- Cs2InCl5 [I4mm, no. 107]: r2SCAN static dielectric constant 5.8
- V4GaGeC2 [P-6m2]: PBEsol volume 11.6 Å³ per atom
- MgTe [F-43m]: PBEsol static dielectric constant 7.9 [expt.: MgTe (β, wurtzite, P63mc): static permittivity = 6.1]
- Al4NPAs2 [P-4m2, no. 115]: SCAN volume 18.3 Å³ per atom
- WNi4Cu [F-43m, no. 216]: HISS+SOC theoretical band gap 0.00 eV
- Ba2HfFeO6 [Fm-3m, no. 225]: HSE06 theoretical band gap 0.00 eV
- ordered Cd0.8Hg0.2S [I-4, no. 82]: PET-OMAD-S (machine-learned potential) shear modulus (Hill average) 16.45 GPa, Young's modulus (Hill average) 45.22 GPa, elastic constant C11 77.43 GPa, elastic constant C12 48.19 GPa, elastic constant C13 53.83 GPa, elastic constant C33 71.72 GPa
- ZrNi5As [P4/mmm, no. 123]: HSE06 theoretical band gap 0.00 eV
- Hf3S3Se2Te [P3m1], +2.25% biaxial strain in the (0001) plane, other dimensions held: rVV10 density of states within about 0.2 eV of the Fermi level 0.186 states/eV per atom, energy relative to the unstrained cell 10.38 meV/atom, mean in-plane stress, positive in tension 2.871 GPa
- V4GaGe [P4/mmm], +1% biaxial strain in the (001) plane: r2SCAN volume 13.8 Å³ per atom
- NbAs2 [C2/m, no. 12]: PBEsol lowest optical phonon at the zone centre (negative if imaginary) 131.6 cm⁻¹
- wurtzite AlP [P63mc], at 3 GPa: AM05 volume 19.9 Å³ per atom
- NbMo3 [Immm, no. 71], at 8 gigapascals: r2SCAN theoretical band gap 0.00 eV
- Al3B2NP4 [R3m, no. 160]: r2SCAN density 2.709 g/cm³, mean distance to the nearest neighbour 2.013 Å, lattice constant a 3.433 Å, lattice constant c 43.33 Å, mean distance from the Al site to its first shell of neighbours 2.142 Å
- MgAg2PbS4 [P-42m, no. 111]: PET-OMAD-S (machine-learned potential) lowest optical phonon at the zone centre (negative if imaginary) 40.68 cm⁻¹
- La3In2Ga [P-3m1, no. 164]: PBEsol (remark: without LO-TO splitting) highest zone-center phonon frequency 145 cm⁻¹
- Au2Ga2S3Se [C2], on the lattice of Ag2Ga2S3Se: HISS lowest optical phonon at the zone centre (negative if imaginary) -26.31 cm⁻¹
- RbCdYBrCl5 [P1, no. 1]: r2SCAN volume 33.6 Å³ per atom
- Al3As2Sb [P3m1]: PBEsol mean electron effective mass 0.19 electron masses
- VNbWC3 [I4mm, no. 107], [100] axis strained by +1.5%, remaining dimensions unchanged: r2SCAN theoretical band gap 0.00 eV
- LuTaO4 [Cmcm], on the lattice of LuVO4: PBEsol static dielectric constant 14.3 [expt.: unstrained LuTaO4 (M'-type fergusonite, P2/a, P2/c): static permittivity = 16.2 (ceramic, 300 K, infrared reflectivity fit)]
- ordered LaNiAs0.5P0.5 [P-6m2, no. 187]: MACE-MPA-0 (machine-learned potential) (remark: without LO-TO splitting) highest zone-center phonon frequency 255 cm⁻¹
- AuCu2Zn [Pmmm]: r2SCAN formation energy -0.09 eV per atom
- V2IrC [R3m, no. 160], -0.5% [11-20] uniaxial strain: r2SCAN (remark: without LO-TO splitting) highest zone-center phonon frequency 739 cm⁻¹